crystal	symmetry	case	measured	method	volume [Å³ per atom]
tetragonal MgLa2O4	No. 139	uniaxially strained by +1.6% along [110]	-	PBE	14
BaSr3F8	C2/m	-	-	PBEsol	17
rhombohedral NaRuO2	No. 166	-	volume = 10.84 Å³/atom (diffraction)	PET-OMat-S+D3(BJ) (machine-learned potential)	11
orthorhombic Ta3Si5	No. 47	-	-	PBE	15
tetragonal ordered GaP0.2Sb0.8	No. 123	1.5 GPa	-	LDA	20
RuCo3GeSi3	R3	+0.75% biaxial strain in the (0001) plane	-	PBEsol	12
NiZn	R-3m	started as CuPt type	NiZn (Pm-3m): volume = 12.30 Å³/atom (diffraction)	WC	12
2H-GaP	-	biaxial ε_∥ = +0.8%, (10-10) plane	unstrained GaP (F-43m): volume = 20.24 Å³/atom (diffraction)	GFN1-xTB (tight binding)	23
PtCu3	C2/m	-1.5% biaxial strain in the (100) plane	-	MACE-MPA-0 (machine-learned potential)	13
hexagonal Ti3Bi	No. 194	biaxial ε_∥ = +2%, (0001) plane	-	PBE	19
ScInN2	R-3m	+1.2% biaxial strain in the (0001) plane	-	PBE	13
Zn2SeTe	P3m1	-	-	PBEsol	25
orthorhombic MoPAs	No. 36	uniaxially strained by +1.2% along [100]	-	PBE	16
PdMoTe4	P-3m1	-	-	rev-vdW-DF2	25
hexagonal ordered W0.5Mo0.5O2	No. 187	-	-	optB88-vdW	11
monoclinic V2CrO3F3	No. 4	-	-	PBE+U	11
tetragonal CoAu3AgCd3	No. 99	-	-	PET-OMat-S (machine-learned potential)	18
hexagonal MoReSe4	No. 187	-	-	PBE+D3(BJ)	19
rhombohedral ordered PbS0.5Se0.5	No. 166	-	-	PBEsol	27
ScGaN2	Imma	-	-	PBEsol	10
cubic Tl2OsBr6	No. 225	-	-	MACE-MPA-0 (machine-learned potential)	33
tetragonal GeSc2Se2Te2	No. 119	-	-	PET-OMat-S (machine-learned potential)	27
LiAg3	P63/mmc	+1% biaxial strain in the (0001) plane	-	PET-OMat-S (machine-learned potential)	17
orthorhombic Ni3Au	No. 44	biaxial ε_∥ = +0.5%, (010) plane	-	MACE-MPA-0 (machine-learned potential)	13